Simulation summary

PBE0@PBE run on WMoSe4 (P-6m2) finished: calculated E_gap = 1.9 eV; vs experiment: Mo0.5W0.5Se2 (monolayer, P63/mmc): optical gap = 1.57 eV (monolayer, 300 K, photoluminescence)
PET-MAD-S 1.6 (machine-learned potential) run on NbPSe (No. 71), uniaxially strained by +2% along [010] finished: atomic volume = 18 Å3/atom; vs experiment: unstrained NbPSe (Immm): volume = 17.15 Å³/atom (diffraction)
GFN1-xTB (tight binding) run on AlB5N3P3 (No. 38) (remark: doubtful: it relaxed to a cell whose proportions differ from the given one's by over 8%; without LO-TO splitting) finished: highest phonon wavenumber at q = 0 (without LO–TO splitting) = 1170 cm^-1
EAM (force field) run on Co-Pd compound Co9Pd5 (No. 156) finished: atomic volume = 13 Å3/atom
GGA-PBE run on orthorhombic LaVO3 finished: distance from O to its farthest first-shell neighbor = 2.018 Å
HSE06@PBE run on CaC2-I (I4/mmm) finished: calculated E_gap = 2.7 eV
GGA-PBE run on antiferrodistortive SrTiO3, -3% biaxial (001) strain at constant perpendicular cell length (remark: without LO-TO splitting) finished: highest phonon wavenumber at q = 0 (without LO–TO splitting) = 855 cm^-1; vs experiment: unstrained SrTiO3 (cubic perovskite, Pm-3m): highest zone-centre phonon = 546 cm⁻¹ (earlier experimental reports)
GGA-PBE run on Ge2InGa3S8 (No. 21), with the lattice vectors of Ge2BiGa3S8 finished: DOS within ~0.4 eV of EF = 0.244 states/eV per atom
GGA-PBE run on Pd-Au-Ag-In compound PdAu6AgIn2 (No. 156), at p = 4 GPa finished: calculated E_gap = 0.0 eV
r²SCAN run on cubic K2TeCl6, at p = 1 GPa finished: electron effective mass m* = 0.51 m_e
HSE06@PBE run on KLiTa2O6 (R3), at 3 GPa finished: calculated minimum direct band gap = 4.817 eV
GGA-PBEsol run on beta-NaFeO2-type ZnGeN2, (001)-plane biaxial strain: -1.5% finished: distance from Ge to its farthest first-shell neighbor = 1.864 Å
GGA-PBEsol run on PbSi3C2Ge2 (No. 156), with the lattice vectors of SnSi3C2Ge2 finished: DOS within ~0.2 eV of EF = 0.208 states/eV per atom
GGA-PBEsol run on calcium hafnium sulfide CaHfS3 (No. 156), with the lattice vectors of SrHfS3 (remark: without LO-TO splitting) finished: highest phonon wavenumber at q = 0 (without LO–TO splitting) = 346 cm^-1
GGA-PBE run on Ca3VAl5 (P63/mmc) finished: atomic volume = 23 Å3/atom
GFN1-xTB (tight binding) run on α-Ti2O3, (0001)-plane biaxial strain: +1% finished: DOS within ~0.2 eV of EF = 1.811 states/eV per atom, strain-induced change in total energy = 1.685 meV/atom, ⟨σ∥⟩ (tension positive) = 2.674 GPa